{"formula": "monoclinic GaAlPSb(010)", "sg": "Cm, #8", "case": "4.1 Å slab", "xc": "PBEsol", "ionization energy [eV]": 5.41}
{"formula": "orthorhombic LaPSe(110)", "sg": "Pnma, #62", "case": "10.3 Å slab", "xc": "LDA", "remark": "doubtful: it includes the strain energy of another functional's geometry", "surface energy [J/m2]": 0.88}
{"formula": "Ga6Se5S", "case": "neutral Ga vacancy (V(Ga)) (site 1 of 6) in a sheet, 36-atom supercell", "xc": "HSE06", "remark": "doubtful", "work function [eV]": 6.21}
{"formula": "ScOCl", "sg": "Pmmn", "case": "sheet, 1 layer", "xc": "HSE06+D3", "cleavage energy [J/m2]": 0.16}
{"formula": "orthorhombic K7TaAs4", "sg": "Pmn21, #31", "case": "neutral K vacancy (V(K)) (16-fold site), 24-atom supercell", "xc": "HSE06", "net spin moment of the cell [μB]": 1, "largest spin moment on one atom [μB]": 0.178}
{"formula": "cubic Cu3SbSe4", "sg": "P-43m, #215", "case": "I incorporated on the Se sublattice (I(Se)), 1/16 substitution", "xc": "HISS", "density of states within about 0.4 eV of the Fermi level [states/eV per atom]": 0.146}
{"formula": "hexagonal Ti3In3Al2(10-10)", "sg": "P-62m, #189", "case": "19.2 Å slab", "xc": "r2SCAN+rVV10", "surface energy [J/m2]": 1.57}
{"formula": "trigonal ZrNb3Al2C2(11-20)", "sg": "P3m1, #156", "case": "7.8 Å slab", "xc": "HSE06", "theoretical band gap [eV]": 0.00}
{"formula": "Nb6SnSe8", "sg": "P-3", "case": "Br substituting for Se (6-fold site), 1 in 16", "xc": "HSE06", "remark": "doubtful: it includes the strain energy of another functional's geometry", "substitution energy [eV]": 1.35}
{"formula": "monoclinic Cd3Hg3S2Te4", "sg": "Pm, #6", "xc": "HISS+SOC", "theoretical widest gap near the Fermi level [eV]": 0.315, "theoretical gap between filled and empty levels [eV]": 0.315}
{"formula": "monoclinic Pb3SnS4", "sg": "Pm, #6", "case": "neutral native Sn interstitial (Sn(i)), 32-atom supercell, referenced to the pure elements", "xc": "LDA", "remark": "doubtful: it includes the strain energy of another functional's geometry", "defect formation energy [eV]": 1.46}
{"formula": "monoclinic LaSe2", "sg": "C2/m, #12", "case": "neutral Cu interstitial defect (Cu(i)), 24-atom supercell", "xc": "HSE06", "theoretical widest gap near the Fermi level [eV]": 1.137, "theoretical gap between filled and empty levels [eV]": 0.000, "observed": "LaSe2 (P21/c): band gap = 1.06 eV (film, optical transmission)"}
{"formula": "monoclinic Cs2Li3At5(010)", "sg": "C2/m, #12", "case": "7.2 Å slab", "xc": "HSEsol", "ionization energy [eV]": 5.65}
{"formula": "monoclinic CsRb2Au3As2", "sg": "C2/m, #12", "xc": "HSE06", "onset of strong absorption (10 per μm) [eV]": 2.327, "reflectance at 589 nm [%]": 32.50, "refractive index at 589 nm": 3.631, "extinction coefficient at 589 nm": 0.270, "refractive index at 193 nm": 1.272, "extinction coefficient at 193 nm": 1.311}
{"formula": "Pb2SnSTe2", "sg": "P-3m1", "case": "(11-20) surface, 4.4 Å film", "xc": "HSE06", "theoretical band gap [eV]": 1.68}
{"formula": "ferroelectric LiNbO3", "sg": "R3c, #161", "case": "As incorporated on the Li sublattice (As(Li)), 1/8 substitution", "xc": "optB88-vdW", "largest spin moment on one atom [μB]": 0.000}
{"formula": "MnPt6Ni5", "sg": "P2/m", "case": "(001) surface, 6.5 Å film", "xc": "HISS", "remark": "doubtful: the cells may be in different spin or electronic states, so their differences needn't come from the stated change", "work function [eV]": 4.76}
{"formula": "PdAgZn2", "sg": "Fm-3m", "case": "(110) surface, 6.5 Å film", "xc": "r2SCAN", "mean distance to the nearest neighbour [Å]": 2.625, "distance between the film's outermost nuclei [Å]": 4.465, "shortest distance between two atoms [Å]": 2.561}
{"formula": "rhombohedral CoB2SnO6", "sg": "R-3, #148", "case": "F incorporated on the O sublattice (F(O)), 1/18 substitution", "xc": "PBEsol", "net spin moment of the cell [μB]": 8, "largest spin moment on one atom [μB]": 2.390}
{"formula": "monoclinic InGa5Te4S2", "sg": "Cm, #8", "case": "sheet, number of layers: 2", "xc": "MACE-MPA-0+D3(BJ) (machine-learned potential)", "cleavage energy [J/m2]": 0.26}
{"formula": "orthorhombic Zr5Ti5Ge6", "sg": "Amm2, #38", "case": "neutral Ti vacancy (V(Ti)) (5-fold site), 32-atom supercell", "xc": "r2SCAN", "density of states within about 0.4 eV of the Fermi level [states/eV per atom]": 0.584}
{"formula": "orthorhombic TaMoRuCo5", "sg": "Amm2, #38", "xc": "MACE-MPA-0 (machine-learned potential)", "bulk modulus [GPa]": 234}
{"formula": "monoclinic BeCdHgTe3(010)", "sg": "Cm, #8", "case": "10.9 Å slab", "xc": "HSE06", "ionization energy [eV]": 5.57}
{"formula": "orthorhombic MgHgTe2", "sg": "Pmn21, #31", "xc": "PET-OMAD-S (machine-learned potential)", "volume [Å³/atom]": 33.9}
{"formula": "4H-SnS2", "xc": "rVV10", "lattice constant a [Å]": 3.740, "lattice constant c [Å]": 11.73, "observed": "a = 3.65, c = 11.8 Å (berndtite-4H)"}
{"formula": "monoclinic ZrS3", "sg": "P21/m, #11", "case": "sheet, 1L", "xc": "HISS", "ionization energy [eV]": 7.01}
{"formula": "ZrPd14Bi", "sg": "P4/mmm", "case": "neutral Pd vacancy (site 5 of 5), 32-atom cell", "xc": "r2SCAN", "mean outward shift of the defect site's first shell of neighbours [Å]": -0.040, "largest shift of a host atom [Å]": 0.096}
{"formula": "tetragonal ZrIrRhIn", "sg": "I-4m2, #119", "case": "Cu incorporated on the Ir sublattice (Cu(Ir)), 1/8 substitution", "xc": "r2SCAN", "lattice constant a [Å]": 4.368, "lattice constant c [Å]": 7.120, "mean distance from the doped site to its 12 nearest neighbours [Å]": 2.905, "change in volume per atom [%]": -0.021}
{"formula": "orthorhombic Mn2Si3Ge", "sg": "Amm2, #38", "xc": "LDA", "theoretical band gap [eV]": 0.00}
{"formula": "La3RhNi2Sn3", "case": "(10-10) film, roughly 13 angstroms thick, using the ordered phase's crystallographic axes", "xc": "r2SCAN", "density of states within about 0.2 eV of the Fermi level [states/eV per atom]": 0.487}
{"formula": "rhombohedral MgHf2C(11-20)", "sg": "R3m, #160", "case": "4.9 Å slab", "xc": "HSE06", "work function [eV]": 3.29}
{"formula": "orthorhombic CaZrO3", "sg": "Pnma", "xc": "PBEsol", "hole mass (harmonic mean over directions) [m_e]": 0.844, "median energy of the optical transitions [eV]": 7.907}